Computed values

Ge$_4$SSe$_3$ (space group Pm, #6), +2% uniaxial strain along [100] | PBEsol0 | calculated electronic band gap 2.05 eV; vs experiment: GeS0.25Se0.75 (alloy, Pnma): band gap = 1.27 eV (nanostructure, diffuse reflectance)
LiLaSnP$_2$ (space group Pmmm, #47), on the lattice of LiLaPbP2 | SCAN | D(E) averaged from about 0.2 eV below to about 0.2 eV above E$_F$ 0.287 states/eV per atom
RbZrBr3 (space group P63/mmc), +4.5% shear strain between [1-100] and [11-20] | DFT (PBEsol) | D(E) averaged from about 0.2 eV below to about 0.2 eV above E$_F$ 0.469 states/eV per atom | E(ε) − E(0) 0.915 meV/atom | τ$_{shear}$ 0.239 GPa
Ru (space group Fm-3m) | DFT (PBE) | D(E) averaged from about 0.2 eV below to about 0.2 eV above E$_F$ 1.108 states/eV per atom | average v$_F$ 6.664 10⁵ m/s | G$_H$ 190.0 GPa | E$_{Hill}$ 473.0 GPa | elastic modulus C$_{11}$ 476.9 GPa | elastic modulus C$_{12}$ 224.4 GPa; vs experiment: Ru (P63/mmc): shear modulus = 172.6 GPa, Young's modulus = 414 GPa (static)